First-principles data

Na2CO3 (soda ash) (space group C2/m, #12), substitutional B on the C site, 1/8 substitution
functional: GGA-PBE
cell spin magnetic moment: 0.997 μ_B
maximum local spin moment: 0.185 μ_B

SrSi2 (space group P4332), (001) surface, 4.9 Å film
functional: GGA-PBE
surface energy σ: 0.80 J/m^2

(111)-oriented Cu3Au-type PtNi3 surface, 4.2-Å-thick slab
functional: GGA-PBEsol
mean nearest-neighbour distance: 2.476 Å
distance between the top and bottom atomic planes of the slab: 2.072 Å
minimum atomic pair distance r_min: 2.458 Å

SiC (silicon carbide) (space group I-4m2, #119), neutral vacant Si site, 32-atom simulation cell, +1% equibiaxial strain parallel to (001)
functional: GGA-PBE
cell spin magnetic moment: 2 μ_B
maximum local spin moment: 0.215 μ_B

HfTiSi4 (space group F222), (110) surface, 8.5 Å film
functional: rev-vdW-DF2
calculated band-gap energy: 0.00 eV

TaNbCo4 (space group F-43m, #216), substitutional Fe on the Co site, 1/16 substitution
functional: GGA-PBEsol
cell parameter a: 6.642 Å
average of the 6 shortest interatomic distances from the doping site: 2.335 Å
lattice volume change on a per-atom basis: 0.232 %

SnSiO4 (space group P2, #3)
functional: GGA-PBE
formation energy from the elements: -2.04 eV per atom

(001)-oriented FeNiSi2 surface (space group P21, #4), 13.4-Å-thick slab
functional: PET-OMat-S (machine-learned potential)
surface energy σ: 2.42 J/m^2

In2TeSe (space group Cm, #8)
functional: rev-vdW-DF2
formation energy from the elements: -0.38 eV per atom

MoTaTe4 (space group P-6m2, #187), neutral Mo-on-Ta antisite, 24-atom supercell
functional: GGA-PBEsol
remark: doubtful: the cells may differ in a second way, such as a distortion that only some of them made, so their differences needn't come from the stated change
mean density of states in a window of roughly ±0.4 eV centred on EF: 0.352 states/eV per atom

ZnNi2O4 (space group Fd-3m, #227)
functional: rSCAN
atomic volume: 9.8 Å^3/atom

NiFe, (110)-oriented slab, thickness ≈ 10 Å
functional: WC
net magnetization: 1.69 μB/atom

Ge2SSe (space group Pmc21), sheet, 2 layers
functional: HSE06@PBE
remark: doubtful
ionisation energy: 5.03 eV
observed: Ge2SSe (alloy, Pnma): ionisation energy 5.6 eV (XPS)

SnPtS2Se2 (space group C2/m, #12)
functional: PBE+D3(BJ)
avg. interlayer spacing: 5.719 Å

TaVZr2C2N2 (space group Pm, #6)
functional: SevenNet-l3i5 (machine-learned potential)
atomic volume: 11.7 Å^3/atom

BiSbSeTe2 (space group C2/m), sheet, 1 layer
functional: r2SCAN+D4
electron affinity (EA): 4.28 eV

TaNb2WRu2 (space group P4mm)
functional: r²SCAN
mean density of states in a window of roughly ±0.4 eV centred on EF: 0.838 states/eV per atom

InGa4Sb5 (space group R3m), (11-20) surface, 6.7 Å film
functional: GGA-PBE
mean nearest-neighbour distance: 2.705 Å
distance between the top and bottom atomic planes of the slab: 5.301 Å
minimum atomic pair distance r_min: 2.669 Å

Bi2SbTe3 (space group P3m1, #156), neutral Sb-on-Bi antisite (site 2 of 4), 36-atom supercell
functional: PBE+D3(BJ)
average displacement of first-nearest-neighbor atoms away from the defect site: -0.050 Å
maximum host-atom displacement: 0.058 Å

(11-20)-oriented CaCdAsBr surface (space group P-6m2, #187), 4.8-Å-thick slab
functional: GGA-PBEsol
electron affinity (EA): 2.85 eV

Tl2O (thallous oxide) (space group R-3m, #166), isolated sheet, 2-layer slab
functional: PBE+D3(BJ)
cleaving energy: 0.41 J/m^2

Si3GeSn2 (space group I-4m2), (100) surface, 6.2 Å film, hydrogen-capped
functional: GGA-PBEsol
electron affinity (EA): 3.61 eV

(11-20)-oriented SiGe3 surface (space group P3m1, #156), 6.0 Å slab, dangling bonds saturated with H
functional: GGA-PBEsol
ionisation energy: 4.96 eV

GaSe (gallium(II) selenide) (space group P-6m2, #187), neutral interstitial H, 32-atom supercell
functional: HSEsol
remark: doubtful
cell spin magnetic moment: 0.500 μ_B
maximum local spin moment: 0.123 μ_B

orthorhombic KCNS
functional: r²SCAN
cell parameter a: 6.693 Å
cell length b: 6.657 Å
c lattice constant: 7.500 Å
observed: a = 6.66, b = 6.635, c = 7.58 Å (diffraction, on the paper's own axes)

Cd2ZnSeTe2 (space group Imm2), (010) surface, 4.4 Å film
functional: GGA-PBEsol
ionisation energy: 5.24 eV

β-lead monoxide, isolated sheet, 2-layer slab
functional: r2SCAN+rVV10
me*: 0.37 m_0

Sr6GaN5 (space group P63/mcm, #193), substitutional O on the N site (3-fold site), 1/10 substitution
functional: r²SCAN
ΔE_sub: -2.95 eV

ZrTe2 (space group P-3m1), sheet, 2 layers
functional: GGA-PBE
workfunction: 4.84 eV

Ga6PN5 (space group Cm, #8)
functional: GGA-PBEsol
atomic volume: 13.0 Å^3/atom

MoSeTe, isolated sheet
functional: Stillinger-Weber (force field)
average in-plane Young's modulus Y2D: 88.78 N/m

B20 NiSi (space group P213)
functional: optB86b-vdW
mean density of states in a window of roughly ±0.2 eV centred on EF: 0.339 states/eV per atom